{"formula": "beta-GaN", "case": "(110) in-plane biaxial strain of +2.4%", "measured": "unstrained GaN (P63mc): volume 11.52 Å³/atom (diffraction)", "xc": "r2SCAN", "mean atomic volume [Å³/atom]": 11.8}
{"formula": "AlCo2Nb2Ni", "sg": "P2/m", "xc": "PBEsol", "mean atomic volume [Å³/atom]": 13.1}
{"formula": "Au3NbTe4", "sg": "P-43m", "case": "(110) in-plane biaxial strain of -1%", "xc": "PET-MAD-S 1.6+D3(BJ) (machine-learned potential)", "mean atomic volume [Å³/atom]": 29.1}
{"formula": "GeN8Y6Zn", "sg": "P-42m", "xc": "r2SCAN", "mean atomic volume [Å³/atom]": 16.5}
{"formula": "CdCu2GeSe3Te", "sg": "Cm", "case": "uniaxially strained by -0.5% along [010]", "xc": "MACE-MPA-0 (machine-learned potential)", "mean atomic volume [Å³/atom]": 25.3}
{"formula": "NTi", "sg": "Pm-3m", "measured": "NTi (Fm-3m): volume 9.49 Å³/atom (diffraction)", "xc": "r2SCAN", "mean atomic volume [Å³/atom]": 11.6}
{"formula": "GeHf", "sg": "Fm-3m", "xc": "PBEsol+SOC", "mean atomic volume [Å³/atom]": 19.4}
{"formula": "ordered Mg0.75Zn0.25O", "sg": "Pmmm", "xc": "PET-OMAD-S+D3(BJ) (machine-learned potential)", "mean atomic volume [Å³/atom]": 9.2}
{"formula": "Mg4PdAl", "sg": "I422", "xc": "PBEsol", "mean atomic volume [Å³/atom]": 19.4}
{"formula": "As2CaMgNa2", "sg": "P-4m2", "xc": "HSE06", "mean atomic volume [Å³/atom]": 26.2}
{"formula": "CNbSiZr", "sg": "P-6m2", "xc": "HISS", "mean atomic volume [Å³/atom]": 14.6}
{"formula": "face-centered cubic Pd", "case": "(110) in-plane biaxial strain of +1.6%", "measured": "unstrained Pd (Fm-3m): volume 14.71 Å³/atom (diffraction)", "xc": "AM05", "mean atomic volume [Å³/atom]": 14.7}
{"formula": "AsB2N", "sg": "P-4m2", "case": "at 8 GPa", "xc": "r2SCAN", "mean atomic volume [Å³/atom]": 9.2}
{"formula": "inverse spinel MgGa2O4", "sg": "Imma", "xc": "PET-OMAD-S+D3(BJ) (machine-learned potential)", "mean atomic volume [Å³/atom]": 10.0}
{"formula": "ordered SrAl0.5In1.5", "sg": "Cm", "xc": "PBEsol", "mean atomic volume [Å³/atom]": 27.6}
{"formula": "AlCLa3", "sg": "Pm-3m", "xc": "HSE06", "mean atomic volume [Å³/atom]": 28.5}
{"formula": "AlHfN2Y", "sg": "C2/m", "xc": "BEEF-vdW", "mean atomic volume [Å³/atom]": 14.1}
{"formula": "Mo3N", "sg": "P6322", "xc": "PBEsol", "mean atomic volume [Å³/atom]": 12.9}
{"formula": "InSSeY", "sg": "R3m", "xc": "r2SCAN", "mean atomic volume [Å³/atom]": 27.8}
{"formula": "CeCuOTe", "sg": "P4/nmm", "xc": "PBEsol", "mean atomic volume [Å³/atom]": 18.7}
{"formula": "ordered AlP0.5As0.375Sb0.125", "sg": "P3m1", "case": "uniaxially strained by -1.5% along [11-20]", "xc": "HSE06", "mean atomic volume [Å³/atom]": 22.2}
{"formula": "Au2MgSn2Sr", "sg": "P-3m1", "xc": "PBEsol", "mean atomic volume [Å³/atom]": 23.4}
{"formula": "Ba2NbO6Tl", "sg": "I4/m", "xc": "PBEsol", "mean atomic volume [Å³/atom]": 14.7}
{"formula": "F4Ge", "sg": "I-43m", "case": "at 4 GPa", "measured": "F4Ge (I-43m) at ambient pressure: volume 16.50 Å³/atom (diffraction)", "xc": "r2SCAN+rVV10+SOC", "mean atomic volume [Å³/atom]": 12.6}
{"formula": "YPd2ZnGa2", "sg": "P-3m1", "xc": "optB88-vdW", "mean atomic volume [Å³/atom]": 17.8}
{"formula": "AlOTi2", "sg": "P63/mmc", "xc": "PBEsol", "mean atomic volume [Å³/atom]": 12.6}
{"formula": "GaMgPd", "sg": "P-6m2", "xc": "PBEsol", "mean atomic volume [Å³/atom]": 16.2}
{"formula": "rock-salt PbTe", "sg": "Fm-3m", "measured": "volume 33.60 Å³/atom (diffraction)", "xc": "rVV10+SOC", "mean atomic volume [Å³/atom]": 35.8}
{"formula": "BaZn2AlGe", "sg": "Imm2", "xc": "r2SCAN", "mean atomic volume [Å³/atom]": 21.8}
{"formula": "CuAu-type In0.5Ga0.5As", "case": "uniaxially strained by +3% along [001]", "xc": "PET-OMat-S+D3(BJ) (machine-learned potential)", "mean atomic volume [Å³/atom]": 25.9}
{"formula": "ordered CaSe0.5Te0.5", "sg": "P4/mmm", "xc": "vdW-DF2", "mean atomic volume [Å³/atom]": 31.3}
{"formula": "Si2Y3", "sg": "P4/mbm", "xc": "PBEsol", "mean atomic volume [Å³/atom]": 23.0}